Computed values

When ordered Sn0.25Si0.75 (P3m1) is calculated with DFT (LDA), the C44 is 39.92 GPa.

When δ′-niobium nitride (P63/mmc) (uniaxially strained by +2.4% along [0001], zero transverse strain) is calculated with DFT-PBEsol, the frequency of the lowest Γ-point optical mode (negative values denote imaginary frequencies) is 171.2 cm⁻¹.

When Hf3O8V (C2/m) (uniaxially strained by +3% along [010], zero transverse strain) is calculated with CHGNet 0.3.0 (machine-learned potential), the E(ε) − E(0) is 12.19 meV/atom and the uniaxial stress σ (positive in tension) is 10.41 GPa.

We ran DFT-PBEsol on ordered Co2Sb0.75As0.25 (P4mm) (ferromagnetic configuration) (remark: doubtful) and found that its magnetic moment per atom is 0.71 Bohr magnetons per atom.

We ran PET-OMat-S (machine-learned potential) on AlAsIn2P2 (P3m1) and found that its formation energy is -0.30 eV per atom.

We ran vdW-DF-cx on GeTa (P63/mmc) (P = 4 GPa, initial structure type NiAs) and found that its V/N is 16.2 Å³/atom.

We ran DFT-PBE on ordered Zr0.5Ti0.5H2 (C2/m) and found that its V/N is 8.3 Å³/atom.

When A15 AuTa3 (Pm-3n) (+1.5% biaxial strain parallel to (110)) is calculated with EAM (force field), the V/N is 19.2 Å³/atom. Measurements on unstrained AuTa3 (Pm-3n) find a volume of 17.78 Å³/atom (diffraction).

When C6NbTa5 (Pmmm) is calculated with DFT-PBEsol, the V/N is 10.9 Å³/atom.

We ran DFT-PBE on RuSi2 (Fm-3m) and found that its frequency of the lowest Γ-point optical mode (negative values denote imaginary frequencies) is 233.2 cm⁻¹.

When GeI3Tl (R3m) is calculated with MS2, the calculated VBM–CBM gap is 0.98 eV.

When ordered Sn0.75Si0.25O2 (P2) (uniaxial strain ∥ [100]: +3%) is calculated with DFT-PBEsol, the longest O bond length in the first coordination shell is 2.096 Å and the mean transverse normal strain is -1.009 %.

We ran DFT-PBE on Bi (bismuth) (P4/nmm) and found that its cell length a is 4.642 Å, its lattice parameter c is 3.271 Å, its mass density is 9.846 g/cm^3, its average nearest-neighbor distance is 3.271 Å, its smallest first-neighbour distance of bismuth is 3.271 Å and its longest Bi bond length in the first coordination shell is 3.283 Å. As measured, Bi (rhombohedral, R-3m) has a density of 9.78 g/cm³ (293 K).

When VPtSe2Te2 (P3m1) is calculated with rev-vdW-DF2, the density of states within about 0.2 eV of the Fermi energy is 0.534 states/eV per atom, the spin polarization around the Fermi energy is 69.15 % and the maximum atom-resolved spin moment is 1.547 μB.

When zinc-blende GaN (F-43m) (+3% biaxial strain in the (001) plane) is calculated with DFT-PBE, the frequency of the lowest Γ-point optical mode (negative values denote imaginary frequencies) is 481.7 cm⁻¹.

We ran DFT (LDA) on HgFI (P-4m2) and found that its V/N is 24.7 Å³/atom.